## Sb₄S₃SeTe₂ [R3m]
N12-SX results
theoretical direct gap E_g,dir: 0.466 eV

## In₂C₃N₆ [R3̄c]
r2SCAN+SOC results
theoretical energy band gap: 2.64 eV

## Mg₂Cd₂Hg₂Te₅S [C2]
PBEsol results
hole effective mass (harmonic mean over directions): 0.156 m_0
G_H: 13.75 GPa
Young's modulus E in the Hill approximation: 37.19 GPa
maximum zone-centre phonon frequency ω_max of the modelled cell: 310.1 cm⁻¹
ΔE_mix vs. Imm2 MgCdHgS₃ and Imm2 MgCdHgTe₃: -5.078 meV atom⁻¹
Poisson's ratio (Hill): 0.352

## Ba₁₀InGa [I4/mmm]
LDA results
remark: doubtful: it includes the strain energy of another functional's geometry
ΔE_mix vs. P4/mmm Ba₅Ga and P4/mmm Ba₅In: 4.425 meV atom⁻¹

## Mg3BN3 [P4/mmm], -3% biaxial strain in the (001) plane, other dimensions held
r2SCAN results
theoretical direct gap E_g,dir: 1.035 eV

## Mg₂YPt₂ [I4/mmm]
LDA results
cell volume per atom: 18.9 A^3/atom

## TiW2Sb [P42/mmc]
HSE06 results
DOS within ~0.2 eV of E_F: 0.408 states/eV per atom

## Ba₄O₃ [P4̄3m]
HSE06 results
cell volume per atom: 31.6 A^3/atom

## TiVCSi [P3̄m1]
rMS-RPBEl results
DOS within ~0.2 eV of E_F: 0.412 states/eV per atom

## AlAsS4 [I-4]
PBEsol results
cell volume per atom: 23.3 A^3/atom

## YScAg₂Ge₂ [P3m1]
BEEF-vdW results
theoretical energy band gap: 0.00 eV

## Pb₄S₂SeTe [P4mm], uniaxially strained by +1.5% along [100]
r2SCAN results
energy difference ΔE with respect to the unstrained lattice: 1.128 meV atom⁻¹
uniaxial normal stress (compression negative): 0.809 GPa

## Ti2GeN [P63/mmc]
optB88-vdW results
theoretical energy band gap: 0.00 eV

## Cu₃TaSe₄ [P4̄3m], in the Cu₃AsSe₄ lattice
HSE06 results
theoretical energy band gap: 1.19 eV
expt.: unstrained Cu3TaSe4 (P-43m): band gap 2.43 eV (powder, optical absorption)

## NaLiHgF₆ [P312]
HSE06 results
ΔH_f: -1.65 eV atom⁻¹

## CdCu₄O₅ [I4̄m2]
r2SCAN results
lowest Γ-point phonon frequency excluding acoustic modes (imaginary reported as negative): 48.70 cm⁻¹

## CsNaHgS₂ [I4̄m2]
r2SCAN results
remark: doubtful
static k value: 14.5

## LaScSi [P4/nmm]
mBEEF results
DOS within ~0.2 eV of E_F: 1.274 states/eV per atom

## hexagonal delafossite YCuO₂, uniaxially strained by +1.6% along [0001]
PET-OMat-S (machine-learned potential) results
energy difference ΔE with respect to the unstrained lattice: 2.645 meV atom⁻¹
uniaxial normal stress (compression negative): 3.468 GPa

## Ti4GeSi7 [P4mm]
r2SCAN+SOC results
DOS within ~0.4 eV of E_F: 0.707 states/eV per atom

## rutile SnO₂ [P4₂/mnm], -3.6% biaxial strain parallel to (100)
HSE06 results
c lattice constant: 3.074 Å
density: 7.146 g/cc
mean nearest-neighbour (NN) spacing: 2.028 Å
d_min(Sn–first shell): 2.028 Å
longest Sn–X distance (X = first-shell neighbor): 2.064 Å
out-of-plane strain normal to (100): 4.540 %
expt.: unstrained SnO2 (cassiterite, P42/mnm): density 7 g/cm³ (synthetic); unstrained SnO2 (rutile, P42/mnm): a = 4.738, c = 3.188 Å (299 K, X-ray diffraction)

## Nb₂W₅ [R3̄m], +0.5% biaxial strain parallel to (0001)
PET-MAD-S 1.6 (machine-learned potential) results
cell volume per atom: 16.6 A^3/atom

## MgAg₂SnSe₄ [I4̄2m], +1% biaxial strain parallel to (100)
PBEsol results
theoretical energy band gap: 0.00 eV

## Kr [P63/mmc]
HSE06+D3 results
remark: without LO-TO splitting
highest-frequency Γ mode without LO–TO splitting: 39 cm⁻¹

## Na2BaSnCl6 [R3]
HSE06 results
remark: without LO-TO splitting
highest-frequency Γ mode without LO–TO splitting: 213 cm⁻¹

## SrCaSn₂N₄ [P4mm]
LDA results
remark: doubtful
hole effective mass (harmonic mean over directions): 0.785 m_0

## AuInBi [P6₃mc]
PBEsol results
remark: without LO-TO splitting
highest-frequency Γ mode without LO–TO splitting: 124 cm⁻¹

## Ta2WNb [F-43m]
TM results
theoretical energy band gap: 0.00 eV

## MgZn₂Te₃ [Cmc2₁]
optB88-vdW results
remark: doubtful: it includes the strain energy of another functional's geometry
ΔH_f: -0.60 eV atom⁻¹

## GdScO2 [R-3m], on the lattice of LuScO2
PBEsol+SOC results
magnetization M: 1.72 μ_B/atom

## In₆As₂SeS₃ [C2]
r2SCAN results
transverse wave speed c_T in a polycrystalline solid: 2.288 km/s
Debye temperature from elastic constants: 267.6 K

## Nb₃MoW [Cmcm]
SG4 results
DOS within ~0.4 eV of E_F: 0.859 states/eV per atom
ΔE_mix vs. I4/mmm Nb₃Mo₂ and I4/mmm Nb₃W₂: 1.277 meV atom⁻¹